Calculations on Ta2Mo in Cmcm with r2SCAN meta-GGA yield a D(E) averaged from about 0.2 eV below to about 0.2 eV above E_F of 0.774 states/eV per atom.

Calculations on LaZnAl in Imm2 with HSE06 hybrid DFT yield a D(E) averaged from about 0.4 eV below to about 0.4 eV above E_F of 0.438 states/eV per atom.

Calculations on ZrTi2Nb6 in Fmmm with DFT (PBEsol) (remark: doubtful: it relaxed to a cell whose proportions differ from the given one's by over 8%) yield a D(E) averaged from about 0.4 eV below to about 0.4 eV above E_F of 1.505 states/eV per atom, a highest Γ-point phonon frequency of the simulation cell of 192.1 cm-1 and a ΔE_mix vs. I4/mmm TiNb2 and I4/mmm ZrNb2 of 13.54 meV atom⁻¹.

With mTASK, we obtain for Ag4Au2TaNbSe4S4 in Pmm2 (remark: doubtful) an electron effective mass m* of 2.07 m0.

With SevenNet-l3i5 (machine-learned potential), we obtain for Ba2CaGaO in P4/mmm (remark: doubtful: the cell and its end members may not have kept one structure) a ΔE_mix vs. Pm-3m Ca3GaO and Pm-3m Ba3GaO of 44.41 meV atom⁻¹.

Calculations on HgCd2Sn2Te5 in Imm2 with r2SCAN meta-GGA yield a heat of formation of -0.29 eV per atom.

With SevenNet-0 (machine-learned potential), we obtain for WMoRu5Rh in Amm2 a mean atomic volume of 14.4 Å3/atom.

With r2SCAN meta-GGA, we obtain for KBa2BiO5 in Immm (-1% isotropic strain within the (010) plane) a one-third of the trace of the high-frequency dielectric tensor of 3.909 and a directionally averaged long-wavelength refractive index of 1.977.

Calculations on gallium niobate in Cmcm with vdW-DF-C09 (remark: doubtful) yield an electron effective mass m* of 0.82 m0.

Calculations on BaZnGaSn2 in I-4m2 with DFT (PBEsol) yield a density ρ of 6.497 g/cc, a mean NN distance of 2.939 angstrom, a unit-cell edge length a of 4.937 angstrom, a length of lattice vector c of 10.69 angstrom and a mean Zn-site bond distance (CN = 4) of 2.764 angstrom.

With rigid-ion Morse (force field), we obtain for CoZnSn2O6 in R3 (remark: without LO-TO splitting) a top zone-centre optical mode of 750 cm-1.

With PET-OMat-S (machine-learned potential), we obtain for Mg2HgZn2Se5 in R3m a mean atomic volume of 26.3 Å3/atom.

With HSE06 hybrid DFT, we obtain for MgHg4Se2Te3 in I-4m2 a heat of formation of -0.50 eV per atom.

Calculations on D022 VNi3 with rev-vdW-DF2 yield a mean atomic volume of 11.0 Å3/atom. When it is measured, the volume is 11.31 Å³/atom (diffraction).

Calculations on Be2Zn2TeSe3 in Pm (+2% biaxial strain in the (100) plane, other dimensions held) with r2SCAN meta-GGA yield an ε_s of 9.3.

Calculations on In3GaSe3S in Cm (+0.5% strain applied along the [001] axis) with HSE06+D3(BJ) yield a calculated E_g^dir of 1.314 eV, a strain-induced change in total energy of 0.148 meV atom⁻¹ and a uniaxial stress (tension positive) of 0.361 GPa.